DFT results

Formula	Symmetry	System	Method	Mean atomic volume [Å³/atom]	experiment
Ti2Au2AlTl	P-4m2, No. 115	-	LDA	19.1	-
ordered Mg0.5Hg0.5S	Cm, No. 8	+2% biaxial strain in the (001) plane	PBEsol	24.2	-
C18H12Br4	P-1, No. 2	at 4 GPa	r2SCAN+D3(BJ)	10.3	-
PbGa2Se2Te2	Cccm, No. 66	-	WC	28.5	-
Au	P6/mmm, No. 191	-	SOGGA	18.0	Au (Fm-3m): volume 16.96 Å³/atom (diffraction)
Cd2Pb3SnS6	P3m1, No. 156	-	HSE06	24.0	-
PdAu8	I4/mmm, No. 139	-	MACE-MPA-0 (machine-learned potential)	17.7	-
ScAl3BN5	Cm, No. 8	-	PBEsol	10.1	-
Ti2MoRuN4	P-6m2, No. 187	-	r2SCAN	9.9	-
BaIn6Si2	P4/mmm, No. 123	-	LDA	24.5	-
Ni3Si	Fm-3m, No. 225	-	LDA	10.2	-
Mo4Al2CN	P-31m, No. 162	-	r2SCAN	13.0	-
FePd2PtNi4	Pm, No. 6	-	EAM (force field)	12.4	-
Lu2AsBi	P4/nmm, No. 129	-	MACE-MPA-0 (machine-learned potential)	29.8	-
FeNiPt6	I4/mmm, No. 139	-	MACE-MPA-0 (machine-learned potential)	14.7	-
TaW2Re4	I4mm, No. 107	-	SCAN+rVV10	15.2	-